Calculated properties

## Co2NbP3 [P-6m2, no. 187]
r²SCAN results
net magnetization: 0.0 μ_B/atom

## BaPd4P4 [I4/m]
r²SCAN results
net magnetization: 0.0 μ_B/atom

## LaY [Fd-3m, no. 227]
linear response in PBEsol results
λ: 1.02

## GeCl2 [Pnma]
HSE results
computed energy band gap: 3.9 eV

## CuN3Th2 [Immm, no. 71]
r2SCAN+rVV10 results
E_f: -1.4 eV per atom

## AlO2Tl [R32, no. 155]
a calculation of effective masses (r2SCAN on HSE06's structure, without spin-orbit coupling) results
average hole effective mass: 1.41 m_0
electron DOS mass: 2.96 m_0
m*_e along the lightest axis: 0.44 m_0
m*_e along the heaviest axis: 3.85 m_0
energy of the next band above the CBM at the same k-point, relative to the CBM: 1.59 eV
hole density-of-states effective mass: 1.60 m_0

## GaMgPd2 [Fm-3m, no. 225]
GGA-PBEsol results
computed energy band gap: 0.0 eV

## AsPtS [P213, no. 198]
r²SCAN results
net magnetization: 0.0 μ_B/atom

## Ba2HfTe2Se2 [I4/mmm]
r2SCAN+rVV10 results
minimum optical vibrational frequency: 49 1/cm
highest phonon frequency at Γ with the non-analytical term correction: 266 1/cm

## AlCl3 [C2/m]
HSE results
computed smallest valence-to-conduction band separation at the same k-point: 6.68 eV

## CaO6Rb2Te2 [R-3m, no. 166]
r²SCAN results
V/N: 19 Å^3/atom

## Br2CsGeI [Amm2, no. 38]
r2SCAN+rVV10 results
V/N: 37 Å^3/atom

## Ga2MgTe4 [I-42m, no. 121]
r²SCAN results
net magnetization: 0.0 μ_B/atom

## LiMnTe2 [P4/mmm, no. 123]
r²SCAN results
current polarization (j_↑ − j_↓)/(j_↑ + j_↓): 95 %
smallest principal plasma frequency: 3.87 eV
maximum plasma frequency over all directions: 4.15 eV
resistivity–MFP product: 20.3 10⁻¹⁶ Ω m²
ρ_0λ along the optimal transport axis: 19.8 10⁻¹⁶ Ω m²
ρ_0λ along the worst transport axis: 21.4 10⁻¹⁶ Ω m²

## Cl2HNa [C2/m, no. 12]
r2SCAN+rVV10 results
computed energy band gap: 6.3 eV

## BiAsTeSe2 [P3m1]
r2SCAN+D4 results
net magnetization: 0.0 μ_B/atom

## As3KMn4 [R-3m, no. 166]
HSE results
computed smallest valence-to-conduction band separation at the same k-point: 1.08 eV

## BeO5Zn4 [I-4, no. 82]
r²SCAN results
electron DOS mass: 0.27 m_0
m*_e along the lightest axis: 0.28 m_0
m*_e along the heaviest axis: 0.28 m_0
energy of the next band above the CBM at the same k-point, relative to the CBM: 5.00 eV
hole density-of-states effective mass: 4.34 m_0
effective hole mass m_h* along the direction of smallest mass: 1.94 m_0

## CsTlF4 [Amm2]
r²SCAN results
ε_∞: 2.31
lowest optical phonon frequency at Γ: 49 1/cm
highest phonon frequency at Γ with the non-analytical term correction: 523 1/cm

## SbSeCl [Pnma]
r2SCAN+rVV10 results
theoretical density: 4.78 g/cc
cohesion energy: 2.93 eV per atom

## 4H-GaSe
r2SCAN+rVV10 results
conduction-band effective mass: 0.29 m_0
measured: GaSe (phase not stated): electron mass 0.3 m_e (along c, direct-gap conduction band minimum)

## BO3Y [R-3c, no. 167], temperature: 300
Boltzmann equation in PET-MAD, on a structure that the potential relaxed and DFT didn't results
off-diagonal share of the lattice thermal conductivity at room temperature in an MLIP-based BTE calculation: 5 %
4ph share of the total scattering rate of heat-carrying phonons at room temperature (phonon BTE with an ML potential): 7 %
cutoff MFP giving half of the total lattice thermal conductivity at room temperature by the BTE with a machine-learned force field: 15.0 nm

## BCo3 [Pnma, no. 62]
r²SCAN results
V/N: 9 Å^3/atom
measured: volume 9.54 Å³/atom (diffraction)

## GaNaOSe [P-62m, no. 189]
r²SCAN results
E_f: -1.5 eV per atom